Calculated properties

Pt1 S1 Se3 Ti1 [Pm, No. 6] / HSE06+D3(BJ) / formation energy -0.88 eV/atom
ordered W0.125Mo0.875 [Cmmm, No. 65] / hybrid DFT (HSE06) / theoretical band gap 0.00 eV
ZrTiS4Br4 [C2] / PBEsol+DMFT / theoretical band gap 1.15 eV
ordered AlP0.5Sb0.5 [Pmc21, No. 26], +1.2% axial strain in the [001] direction / DFT-PBEsol (remark: doubtful) / static dielectric constant 12.4
Fe1 Ru1 Si1 Zr1 [Imm2, No. 44] / TM / theoretical band gap 0.52 eV
InGa5Al2As8 [R3m] / PET-OMAD-S (machine-learned potential) / formation energy -0.31 eV/atom
Cd3 Mg1 S1 Se1 Te2 [Pm, No. 6] / DFT (r2SCAN) / lowest optical phonon at the zone centre (negative if imaginary) 30.25 cm⁻¹
Ca2 Hf3 O8 [C2/m, No. 12] / MACE-MPA-0 (machine-learned potential) / formation energy -3.57 eV/atom
Cd3 Hg4 Se2 Te5 [R3m, No. 160] / PET-OMat-S (machine-learned potential) / formation energy -0.30 eV/atom
ordered Cd0.8Hg0.2Te [I-4m2, No. 119] / r2SCAN+rVV10 / theoretical smallest direct gap 0.733 eV [observed: Cd0.8Hg0.2Te (alloy, F-43m): band gap = 1.05 eV (300 K, optical transmission)]
Au1 Pt1 [P63/mmc, No. 194] / HISS / theoretical band gap 0.00 eV [observed: Au0.5Pt0.5 (alloy): band gap = 0 eV (metallic, no gap)]
Be2Zn2Te3Se [C2] / DFT (r2SCAN) / electron effective mass 0.30 m_e
La6MoO12 [R-3] / hybrid DFT (HSE06) / theoretical smallest direct gap 3.932 eV
scheelite-type calcium molybdate [I41/a, No. 88] / MS-PBEl / formation energy -2.50 eV/atom [observed: formation enthalpy = -1541.4 kJ/mol, or -2.6626 eV/atom (single crystal, 298 K)]
Ca1 Pt3 Sr1 Zn1 [R3m, No. 160], -1.5% axial strain in the [1-100] direction / DFT (LDA) / density of states within about 0.2 eV of the Fermi level 0.273 states/eV per atom / energy relative to the unstrained cell 2.326 meV/atom / uniaxial stress, positive in tension -2.813 GPa
Hf1 Ir1 Ni1 Rh1 [Pmmm, No. 47] / DFT-PBEsol / bulk modulus 248 GPa